First-principles data

## BP, sheet
HSE06 hybrid DFT results
calculated E_gap: 1.37 eV

## Hf₃ZrN₄ (010) surface (space group C2/m), 8.0 Å film
r2SCAN meta-GGA results
calculated E_gap: 0.00 eV

## fluorite-type LaH₂ (110) surface (space group Fm3̄m), 4.0 Å film
DFT (PBE) results
calculated E_gap: 0.00 eV
observed: bulk LaH2 (Fm-3m): band gap = 0 eV (metallic, no gap)

## InGa₂Sb₃ (100) surface (space group I4̄m2), 4.4 Å film
r2SCAN meta-GGA results
calculated E_gap: 0.93 eV

## Fe, (0001) film, about 10 Å thick, with Cu for the outermost Fe
DFT-LDA results
remark: doubtful
calculated E_gap: 0.00 eV

## GeSi2 (space group P3m1)
HSE06 hybrid DFT results
calculated E_gap: 1.12 eV

## GeSi₃C₃Sn (space group P3m1)
DFT (PBE) results
calculated E_gap: 0.00 eV

## Sb₂Se₃ (space group Pnma), sheet, 1 layer
HSEsol results
calculated E_gap: 1.34 eV
observed: bulk Sb2Se3 (orthorhombic, Pnma): band gap = 1.2 eV

## cotunnite-type BaH₂ (100) surface, 6.6 Å film
HSE06@PBE results
calculated E_gap: 3.64 eV

## ferroselite (FeSe₂), (100) slab, 11.7 Å film
PW91 results
remark: doubtful
calculated E_gap: 0.00 eV
observed: bulk FeSe2 (Pnnm): band gap = 0.9 eV

## perovskite SrTaNO2 (space group I4/mcm)
mBJ results
calculated E_gap: 2.21 eV
observed: band gap = 2.1 eV (tetragonal perovskite, powder, diffuse reflectance)

## ScGaN₂ (space group P3m1)
DFT (PBEsol) results
calculated E_gap: 2.18 eV